| crystal | symmetry | system | theory | remark | result | experiment |
|---|---|---|---|---|---|---|
| B1 INa | - | +1.2% biaxial strain in the (001) plane | GGA-PBEsol | - | total energy per atom referenced to zero strain 0.645 meV atom⁻¹; mean in-plane stress σ∥ (positive = tensile) 0.457 GPa | - |
| CPbSi6 | P1, No. 1 | - | r2SCAN+rVV10 | doubtful: it includes the strain energy of another functional's geometry | ΔHf 0.3 eV per atom | - |
| GeSi6 | R3m, No. 160 | +2% biaxial strain in the (0001) plane | DFT-LDA | - | volume per atom 21 Å^3/atom | - |
| 2H-WSe2 | P63/mmc | +0.8% uniaxial strain along [1-100] | B3PW91 | - | computed E_gap 1.8 eV | WSe2 (P63/mmc): band gap = 1.2 eV (n-type) |
| H2KO3PS | Cm, No. 8 | +3% biaxial strain in the (100) plane, other dimensions held | GGA-PBEsol | - | electron band mass 0.45 m0 | - |
| KNa2SbBr6 | P4/m | - | PET-MAD-S 1.6 (machine-learned potential) | - | lowest q = 0 optical phonon frequency ν_opt (minus sign if imaginary) -88.21 1/cm | - |
| Al2AsGaP2 | Imm2, No. 44 | - | GW (G0W0 from PBE) | - | computed E_gap 2.1 eV | - |
| SnPtSe4 | - | sheet, +1% biaxial strain in its plane | GGA-PBEsol | - | ionization potential 5.5 eV | - |
| rutile O2Sn | - | +1.5% biaxial strain in the (110) plane | DFT-LDA | without LO-TO splitting | maximum zone-center phonon frequency (no LO-TO splitting) 723 1/cm | unstrained O2Sn (rutile, P42/mnm): highest zone-centre phonon = 777 cm⁻¹ (single crystal, B2g mode) |
| Mn3O4 | Fdd2, No. 43 | -1.6% uniaxial strain along [001] | GGA-PBEsol | doubtful: differences from other cells or methods may come from unequal k-meshes, smearings or other settings | largest local magnetic moment (spin contribution) 3.547 μB | Mn3O4 (I41/amd): ordered moment = 4.2 μB (give or take 0.1, for Mn²⁺ on the tetrahedral site, the largest, at 10 K, by neutron diffraction, on a powder of the natural mineral) |
| CoSe | P63/mmc, No. 194 | - | r²SCAN | - | volume per atom 14 Å^3/atom | volume = 15.12 Å³/atom (diffraction) |
| Hf2NbO8Zr | Pmm2, No. 25 | -1% biaxial strain in the (001) plane | GGA-PBEsol | - | maximum first-shell bond length around oxygen 2.616 Å; out-of-plane strain ε⊥ for the (001) orientation 0.495 % | - |
| GaN8ScY6 | C2/m, No. 12 | - | PET-OMat-S+D3(BJ) (machine-learned potential) | - | lowest q = 0 optical phonon frequency ν_opt (minus sign if imaginary) -53.57 1/cm | - |
| AlBP2 | P3m1, No. 156 | - | GGA-PBE | - | Debye temperature (elastic) 687.3 K | - |
| C5Si4Sn | P3m1, No. 156 | +1% biaxial strain in the (11-20) plane | GGA-PBE | without LO-TO splitting | maximum zone-center phonon frequency (no LO-TO splitting) 882 1/cm | - |
| MgO5Zn4 | C2/m, No. 12 | -1% biaxial strain in the (001) plane | r2SCAN+D4 | - | electron band mass 0.25 m0 | - |
| SeTe3W2 | P-6m2, No. 187 | P3m1 order with 0% unlike pairs | GGA-PBE | doubtful: it includes the strain energy of another functional's geometry | energy measured from that of the P3m1 ordering with an unlike-pair fraction of 7% 1.967 meV atom⁻¹ | - |
| PbSnSTe | R3m | -0.5% biaxial strain in the (0001) plane | DFT-LDA | - | volume per atom 27 Å^3/atom | - |
| rock-salt InP | Fm-3m, No. 225 | - | r²SCAN | - | volume per atom 21 Å^3/atom | InP (F-43m): volume = 25.41 Å³/atom (diffraction) |
| O6PbSnSrTi | P4/mmm, No. 123 | - | GGA-PBEsol | - | ΔHf -2.4 eV per atom | - |
| Ge8S2Se5Te | Pm, No. 6 | +2% uniaxial strain along [100], other dimensions held | HSE06@PBE | - | computed E_gap 1.2 eV | - |
| AlBN2 | P3m1, No. 156 | -2% biaxial strain in the (0001) plane | DFT-LDA | - | electron band mass 0.49 m0 | - |
| InTe | - | 2D sheet | r2SCAN+rVV10 | - | conduction band minimum below the vacuum level 3.6 eV | - |
| CaO6Ta2 | P42/mnm, No. 136 | - | GGA-PBEsol | - | calculated density 7.347 g/cm^3; nearest-neighbor distance averaged over all atoms 2.017 Å; unit cell dimension a 4.858 Å; lattice parameter c 9.537 Å; average distance from the Ca site to its 6 nearest neighbors 2.297 Å | - |
| Al2O3 | R3m, No. 160 | -2.4% uniaxial strain along [0001] | GLLB-SC | - | reciprocal of the direction-averaged inverse hole effective mass 0.934 m0 | - |
| CoNiPt2Si4 | Pm, No. 6 | - | GGA-PBE | - | computed E_gap 0.0 eV | - |
| CdI2-type Se2Sn | - | +3% shear strain between [1-100] and [11-20] | MACE-MPA-0+D3(BJ) (machine-learned potential) | - | total energy per atom referenced to zero strain 2.178 meV atom⁻¹; τ 0.904 GPa | - |
| CCu3S | Amm2, No. 38 | - | GGA-PBE | - | volume per atom 12 Å^3/atom | - |
| SrCaTi2O6 | Cmmm | on the lattice of SrCaZr2O6 | r²SCAN | - | electron band mass 0.71 m0 | - |
| MnVC2 | P-6m2 | - | MACE-MPA-0 (machine-learned potential) | - | lowest q = 0 optical phonon frequency ν_opt (minus sign if imaginary) 196.6 1/cm | - |
| As2MnV | P-3m1, No. 164 | - | SevenNet-0 (machine-learned potential) | - | volume per atom 16 Å^3/atom | - |
| N2VW | P4/mmm, No. 123 | - | SevenNet-l3i5 (machine-learned potential) | - | lowest q = 0 optical phonon frequency ν_opt (minus sign if imaginary) -288.8 1/cm | - |